1. Y2NiSi2, (001) film, about 9 Å thick (on the ordered crystal's own axes): MS0 average DOS within approximately ±0.2 eV of the Fermi level 0.390 states/eV per atom
2. Mg<sub>2</sub>ZnSn<sub>5</sub>O<sub>8</sub> (#25): r2SCAN+rVV10 volume per atom 16 Å³/atom
3. V<sub>5</sub>W<sub>4</sub>Cr (110) (#123), 8.5 Å thick: vdW-DF-cx work function Φ 4.5 eV
4. ordered Y<sub>2</sub>Se<sub>2.5</sub>Te<sub>0.5</sub> (#12), neutral Se monovacancy (site 2 of 3), 30-atom supercell, elemental reference states: DFT-PBEsol defect formation energy 2.7 eV
5. La<sub>2</sub>CuSbS<sub>5</sub> (#46), Ge-on-Sb substitution, 1 out of 4: DFT-r2SCAN computed widest band gap in the vicinity of the Fermi level 1.824 eV, computed gap between the highest occupied and lowest unoccupied levels 0.000 eV; vs experiment: undoped La2CuSbS5 (Ima2): band gap 2.06 eV
6. Fe2Ni5 (C2/c), (001) surface, 12.7 Å film: r2SCAN+rVV10 average DOS within approximately ±0.2 eV of the Fermi level 0.892 states/eV per atom, spin polarisation in the vicinity of the Fermi level -66.67 %, largest local magnetic moment (spin contribution) 3.303 μ_B
7. potassium hexafluoroosmate(V) (KOsF<sub>6</sub>) (#166): SevenNet-0 (machine-learned potential) volume per atom 16 Å³/atom; vs experiment: KOsF6 (R-3): volume 15.14 Å³/atom (diffraction)
8. ordered Cd<sub>0.5</sub>Hg<sub>0.5</sub>S (110) (#122), 6.2 Å thick: optB88-vdW electron affinity (EA) 4.5 eV
9. CuInSSe (#24), Zn-on-Cu substitution, 1 out of 8: DFT-HSE06 computed widest band gap in the vicinity of the Fermi level 0.864 eV, computed gap between the highest occupied and lowest unoccupied levels 0.000 eV; vs experiment: undoped CuInSSe (I-42d): band gap 1.25 eV (powder, diffuse reflectance)
10. Mn2Pd4SnSb (R-3m), Pb substituting for Sb, 1 in 4: PBEsol+DMFT maximum dynamically screened moment of a d shell in the paramagnetic state 3.980 μ_B, instantaneous d-shell moment (maximum over sites) 4.055 μ_B
11. ordered Hf<sub>1.5</sub>Ti<sub>0.5</sub>Pt<sub>3</sub> (#38): DFT-r2SCAN density 17.03 g/cm³, mean distance to the closest neighbouring atom 2.720 Å, length of lattice vector a 4.846 Å, lattice parameter b 4.838 Å, unit-cell parameter c 14.59 Å, average distance between Hf and its 14 nearest neighbours 3.022 Å
12. Ni<sub>5</sub>Al (#65): HISS average DOS within approximately ±0.4 eV of the Fermi level 0.247 states/eV per atom, spin polarisation in the vicinity of the Fermi level -14.02 %, largest local magnetic moment (spin contribution) 0.895 μ_B